Computed values

Q: What does r2SCAN+rVV10 give for La3MnSe6 (Cmc2_1, no. 36)?
A: The V/N is 29.1 Å^3/atom.

Task: estimate the r2SCAN+rVV10 result for Ag2BaSSe3Ti (P1, no. 1).
Answer: V/N 26.0 Å^3/atom

Q: What does r2SCAN+U give for FrPuSbO6 (Imma)?
A: The V/N is 17.0 Å^3/atom.

Q: What does DFT-r2SCAN give for AsCaRh (P2_13, no. 198)?
A: The V/N is 21.5 Å^3/atom.

Task: estimate the r2SCAN+U result for Tl2CuCo3F12 (P1).
Answer: V/N 15.3 Å^3/atom

Q: What does r2SCAN+rVV10 give for dicopper antimonide (Cu2Sb) (C2/m, no. 12)?
A: The V/N is 16.8 Å^3/atom.
In experiments on Cu2Sb (P4/nmm), the volume is 16.28 Å³/atom (diffraction).

Task: estimate the DFT-r2SCAN result for Ca2Ru2Ga3 (C2/m).
Answer: V/N 19.7 Å^3/atom

Q: What does DFT-r2SCAN give for Al3CaGaIr (Pmma, no. 51)?
A: The V/N is 18.4 Å^3/atom.

Q: What does DFT-r2SCAN give for Mn2P2S7 (C2, no. 5)?
A: The V/N is 22.8 Å^3/atom.

Q: What does r2SCAN+rVV10 give for BaOSrTe (Cmcm, no. 63)?
A: The V/N is 30.4 Å^3/atom.

Q: What does DFT-r2SCAN give for RuTiZr (Cmcm, no. 63)?
A: The V/N is 17.2 Å^3/atom.

Q: What does r2SCAN+U give for CoF6Na2Ni (P2_1/c, no. 14)?
A: The V/N is 11.5 Å^3/atom.

Task: estimate the r2SCAN+rVV10 result for C10H20Cl2N2O2Si2 (P21/c).
Answer: V/N 9.6 Å^3/atom

Task: estimate the r2SCAN+rVV10 result for C6H4CuN4O2 (P2_12_12_1, no. 19).
Answer: V/N 10.6 Å^3/atom
In the lab, it shows a volume of 11.33 Å³/atom (294 K, diffraction).

Q: What does DFT-r2SCAN give for Ti6ZnSn (Pm-3)?
A: The V/N is 17.1 Å^3/atom.

Q: What does DFT-r2SCAN give for ordered SrAu2Sn1.5Ge0.5 (P-4m2, no. 115)?
A: The V/N is 24.4 Å^3/atom.

Q: What does r2SCAN+U give for ScTi2VO6 (P1)?
A: The V/N is 10.9 Å^3/atom.

Q: What does DFT-r2SCAN give for Cu4Ga8Yb (I4/mmm, no. 139)?
A: The V/N is 15.2 Å^3/atom.
In the lab, Cu4Ga8Yb (I4/mmm) shows a volume of 14.84 Å³/atom (296 K, diffraction).

Q: What does r2SCAN+rVV10 give for AuPaCl6 (P-1)?
A: The V/N is 28.1 Å^3/atom.

Q: What does DFT-r2SCAN give for Ca2LaSi6 (P6/mmm, no. 191)?
A: The V/N is 20.9 Å^3/atom.

Task: estimate the DFT-r2SCAN result for CaN4ZnZr2 (Cmcm, no. 63).
Answer: V/N 12.8 Å^3/atom

Task: estimate the r2SCAN+rVV10 result for CsI3KNa (P2_1/m, no. 11).
Answer: V/N 44.5 Å^3/atom

Task: estimate the r2SCAN+rVV10 result for MoSbTa (P4/nmm, no. 129).
Answer: V/N 19.8 Å^3/atom

Q: What does r2SCAN+rVV10 give for Ga2S2Te2Zn (P1, no. 1)?
A: The V/N is 25.3 Å^3/atom.

Task: estimate the DFT-r2SCAN result for GeHRuY (P4/nmm, no. 129).
Answer: V/N 15.2 Å^3/atom

Q: What does r2SCAN+rVV10 give for AgBSe2 (C2/m, no. 12)?
A: The V/N is 24.1 Å^3/atom.

Q: What does r2SCAN+rVV10 give for Br8Pb3Sn (R-3m, no. 166)?
A: The V/N is 34.9 Å^3/atom.

Task: estimate the DFT-r2SCAN result for F7Na3Nb (Cm, no. 8).
Answer: V/N 13.5 Å^3/atom

Q: What does r2SCAN+rVV10 give for La4N2PSb2 (C2/m, no. 12)?
A: The V/N is 29.3 Å^3/atom.

Q: What does DFT-r2SCAN give for CuPdSr6 (R-3, no. 148)?
A: The V/N is 44.2 Å^3/atom.

Q: What does DFT-r2SCAN give for Au4CaSn (F-43m, no. 216)?
A: The V/N is 20.6 Å^3/atom.

Q: What does r2SCAN+rVV10 give for Cd2PbRb2Te4 (C2/m, no. 12)?
A: The V/N is 36.3 Å^3/atom.